formula  symmetry  case  theory  remark  result  measured
Gd-Al compound GdAl  -  thin (110)-oriented layer, t ≈ 8 Å, outermost Al atoms replaced with Mg  PBEsol  -  workfunction 3.77 eV  -
W2Mo2S2Te5Se  Cm, monoclinic  -  HSE06+D3  -  avg. distance from Se to its 3 NNs 2.512 Å; avg. distance from Te to its 3 NNs 2.696 Å  -
MgLaCoAl2  P4/mmm  -  PBEsol  doubtful: the average over energy may be far from the value at the Fermi level itself, and can even change the other way  density of states within about 0.4 eV of the Fermi energy 0.422 states/eV per atom  -
ThOPo  P4/nmm, tetragonal  2D sheet, 1 monolayer  HSE06+D3(BJ)  -  ionization energy 5.52 eV  -
TaO2  I41/a  Sc substituting for Ta, 1 in 8  r2SCAN+rVV10  doubtful: it includes the strain energy of another functional's geometry  energy of substitution -2.94 eV  -
Mo2RuSe4 (molybdenum ruthenium selenide)  P-1, triclinic  tellurium-for-selenium substitution (site 4 of 4), on 1 of 16 sublattice sites  HSE06  -  a 6.738 Å; b 6.688 Å; length of lattice vector c 6.820 Å; doped-site bond distance d_avg, averaged over the 4 nearest neighbours 2.725 Å; relative change in mean atomic volume 1.482 %  -
Ti-Pt compound TiPt7  I4/mmm, tetragonal  (100) surface plane, 5.8 Å thick film  r2SCAN  -  density of states within about 0.2 eV of the Fermi energy 0.988 states/eV per atom  -
Ni3N  P6322  neutral N vacancy, 24-atom cell  HSE06  -  density of states within about 0.4 eV of the Fermi energy 0.435 states/eV per atom  -
ScInZnSe3 (scandium indium zinc selenide)  Cmcm, orthorhombic  (110) surface plane, 7.5 Å thick film  vdW-DF  -  ionization energy 5.29 eV  -
Zr3Zn3N  Fd-3m  Ta substituting for Zr, 1 in 12  OFR2  -  density of states within about 0.4 eV of the Fermi energy 0.632 states/eV per atom  -
Ba-Ir-Sn compound BaIr2Sn2  Fddd, orthorhombic  (010) surface plane, 8.6 Å thick film  PBEsol  -  workfunction 3.69 eV  -
Cr2InCl6 (chromium indium chloride)  P-31m, trigonal  -  PBEsol  -  lowest ω_opt(Γ) (< 0 if imaginary) 54.41 1/cm  -
W2Mo2S5Te3  P3m1  -  LDA  -  calculated E_LUMO − E_HOMO 0.055 eV  -
Ir-Co-Pt-Al compound IrCoPtAl  P4mm, tetragonal  (110) surface plane, 3.9 Å thick film  r2SCAN  -  mean NN distance 2.498 Å; film thickness t from the outermost nuclear positions 2.294 Å; shortest interatomic contact 2.481 Å  -
Fe8Si (iron silicide)  I4/mmm, tetragonal  -  r2SCAN  doubtful: it relaxed to a cell whose proportions differ from the given one's by over 8%  cell volume per atom 11.8 Å³ per atom  -
scheelite-type RbReO4 (001)  -  16.2 Å thick film  BLYP  -  EA 2.98 eV  -
Sr3SeF3  R-3, rhombohedral  -  GW (G0W0 from PBEsol)  -  calculated largest spacing between adjacent energy levels near the Fermi level 2.155 eV; calculated E_LUMO − E_HOMO 1.777 eV  -
Y2RhSi2 (yttrium rhodium silicide)  C2/m, monoclinic  silver-for-rhodium substitution, on 1 of 6 sublattice sites  r2SCAN  -  density of states within about 0.4 eV of the Fermi energy 0.578 states/eV per atom  -
Sc-Ti-Ga compound Sc2TiGa9  P4/mmm, tetragonal  neutral gallium vacancy (site 1 of 4), relative to the pure elements, supercell of 24 atoms  PBEsol  doubtful  defect formation enthalpy ΔHf 0.53 eV  -
Mn3Ga  P21/m  Al substituting for Ga, 1 in 8  r2SCAN  -  density of states within about 0.4 eV of the Fermi energy 0.667 states/eV per atom; maximum atom-resolved spin moment 3.863 μB  -
SnMoO4 (tin molybdenum oxide)  I4_1md, tetragonal  -  PBEsol  not the ground state; without LO-TO splitting  highest optical phonon frequency at Γ 692 1/cm  SnMoO4 (P213): highest zone-centre phonon 911 cm⁻¹ (nanostructure, Raman)
Na2CoSe2  Ibam  neutral Se-on-Co antisite, 30-atom cell, from the pure elements  r2SCAN  not the ground state; doubtful: it includes the strain energy of another functional's geometry  defect formation enthalpy ΔHf 0.32 eV  -
CrPt5  P4/mmm  -  r2SCAN+rVV10  -  density of states within about 0.2 eV of the Fermi energy 1.174 states/eV per atom; electron spin polarization in an energy window around EF 34.83 %; maximum atom-resolved spin moment 2.929 μB  -
Y6TaNbO14 (yttrium tantalum niobium oxide)  C2/m, monoclinic  neutral niobium interstitial, 44 atoms per supercell  LDA  -  net magnetic moment of the simulation cell (spin only) 1 μB; maximum atom-resolved spin moment 0.511 μB  -